Simulation summary

formula, symmetry, system, observed, theory, result
LuTaO4, P2/c, -1.5% biaxial strain in the (001) plane, "LuTaO4 (M'-type fergusonite, P2/a, P2/c): a = 5.237, b = 5.424, c = 5.058 Å (ceramic, P2/a setting, powder XRD, on the paper's own axes); unstrained LuTaO4 (phase not stated): density = 9.75 g/cm³", DFT (PBE), lattice parameter along the a axis 4.931 angstrom; b lattice parameter 5.669 angstrom; lattice constant c 5.303 angstrom; mass per unit volume 9.431 g/cm^3; nearest-neighbor distance averaged over all atoms 1.977 angstrom; minimum distance from Lu to its nearest neighbors 2.182 angstrom
trigonal ordered Mg0.5Zn0.5O, P3m1, ε_biax = +1% in the (0001) plane, -, DFT (PBE), lattice parameter along the a axis 3.331 angstrom; lattice constant c 10.32 angstrom; mass per unit volume 4.074 g/cm^3; nearest-neighbor distance averaged over all atoms 2.004 angstrom; minimum distance from Zn to its nearest neighbors 2.009 angstrom; distance from Zn to its farthest first-shell neighbor 2.028 angstrom
α-tungsten, -, -, "a = 3.165 Å (powder, X-ray diffraction standard value), density = 19.3 g/cm³ (bcc, wire)", DFT (PBEsol), lattice parameter along the a axis 3.156 angstrom; mass per unit volume 19.41 g/cm^3; nearest-neighbor distance averaged over all atoms 2.734 angstrom; minimum distance from W to its nearest neighbors 2.734 angstrom; distance from W to its farthest first-shell neighbor 2.734 angstrom
cubic Ag-Cu-Sn compound Ag2CuSn, Fm-3m, -, -, DFT (PBEsol), lattice parameter along the a axis 6.478 angstrom; mass per unit volume 9.726 g/cm^3; nearest-neighbor distance averaged over all atoms 2.805 angstrom
orthorhombic HfGe2NbO8, C222, -2.4% [010] uniaxial strain, -, DFT (PBE), lattice parameter along the a axis 5.541 angstrom; b lattice parameter 9.955 angstrom; lattice constant c 5.541 angstrom; mass per unit volume 5.918 g/cm^3; nearest-neighbor distance averaged over all atoms 1.990 angstrom; minimum distance from O to its nearest neighbors 1.972 angstrom
monoclinic hafnium tungsten titanium oxide HfW2TiO8, Pm, -, -, DFT (PBEsol), lattice parameter along the a axis 4.810 angstrom; b lattice parameter 2.918 angstrom; lattice constant c 9.645 angstrom; mass per unit volume 8.856 g/cm^3; nearest-neighbor distance averaged over all atoms 1.971 angstrom; β (conventional cell) 90.11 deg
GaAl2BN4, Pmm2, -, -, rev-vdW-DF2, lattice parameter along the a axis 2.992 angstrom; b lattice parameter 6.840 angstrom; lattice constant c 5.281 angstrom; mass per unit volume 2.927 g/cm^3; nearest-neighbor distance averaged over all atoms 1.677 angstrom; minimum distance from B to its nearest neighbors 1.476 angstrom
trigonal In3GaTeSe3, P3m1, -2.4% [1-100] uniaxial strain, -, PBE+D3(BJ), lattice parameter along the a axis 3.978 angstrom; lattice constant c 16.72 angstrom; mass per unit volume 5.560 g/cm^3; nearest-neighbor distance averaged over all atoms 2.635 angstrom; minimum distance from In to its nearest neighbors 2.619 angstrom; distance from In to its farthest first-shell neighbor 2.801 angstrom
monoclinic ZnCdSSe, Pm, -, -, r2SCAN meta-GGA, lattice parameter along the a axis 7.101 angstrom; b lattice parameter 4.053 angstrom; lattice constant c 7.110 angstrom; mass per unit volume 5.003 g/cm^3; nearest-neighbor distance averaged over all atoms 2.431 angstrom; β (conventional cell) 110.4 deg
tetragonal CuSbZr2O6, P4/mmm, -, -, DFT (PBE), lattice parameter along the a axis 4.073 angstrom; lattice constant c 8.342 angstrom; mass per unit volume 5.563 g/cm^3; nearest-neighbor distance averaged over all atoms 2.212 angstrom
trigonal hafnium tin selenide Hf3SnSe8, P-3m1, ε_biax = +0.8% in the (0001) plane, -, PBE+D3(BJ), lattice parameter along the a axis 7.596 angstrom; lattice constant c 6.027 angstrom; mass per unit volume 7.090 g/cm^3; nearest-neighbor distance averaged over all atoms 2.685 angstrom; minimum distance from Se to its nearest neighbors 2.678 angstrom; distance from Se to its farthest first-shell neighbor 2.740 angstrom
trigonal CdZnSeTe, P3m1, -, -, DFT (PBE), lattice parameter along the a axis 4.349 angstrom; lattice constant c 7.248 angstrom; mass per unit volume 5.375 g/cm^3; nearest-neighbor distance averaged over all atoms 2.637 angstrom
hexagonal palladium iridium germanide PdIrGe, P63/mmc, P = 4 GPa, -, DFT (PBEsol), lattice parameter along the a axis 4.208 angstrom; lattice constant c 5.507 angstrom; mass per unit volume 14.60 g/cm^3; nearest-neighbor distance averaged over all atoms 2.537 angstrom; minimum distance from Pd to its nearest neighbors 2.429 angstrom; distance from Pd to its farthest first-shell neighbor 2.429 angstrom
orthorhombic W3MoGeSi7, Amm2, ε_biax = -3% in the (010) plane, -, r2SCAN meta-GGA, lattice parameter along the a axis 3.128 angstrom; b lattice parameter 6.558 angstrom; lattice constant c 15.23 angstrom; mass per unit volume 9.743 g/cm^3; nearest-neighbor distance averaged over all atoms 2.520 angstrom; minimum distance from Ge to its nearest neighbors 2.546 angstrom
hexagonal magnesium telluride (MgTe), P63mc, P = 3 GPa, "MgTe (wurtzite, P63mc) at ambient pressure: density = 3.85 g/cm³", DFT (PBE), lattice parameter along the a axis 4.492 angstrom; lattice constant c 14.63 angstrom; mass per unit volume 3.946 g/cm^3; nearest-neighbor distance averaged over all atoms 2.748 angstrom; minimum distance from Te to its nearest neighbors 2.746 angstrom; distance from Te to its farthest first-shell neighbor 2.750 angstrom
orthorhombic magnesium chromite (MgCr2O4), Cmc21, +0.5% [001] uniaxial strain, "unstrained MgCr2O4 (spinel, Fd-3m): density = 4.43 g/cm³ (calculated X-ray density)", DFT (PBE), lattice parameter along the a axis 2.915 angstrom; b lattice parameter 9.377 angstrom; lattice constant c 9.812 angstrom; mass per unit volume 4.761 g/cm^3; nearest-neighbor distance averaged over all atoms 1.996 angstrom; minimum distance from O to its nearest neighbors 1.973 angstrom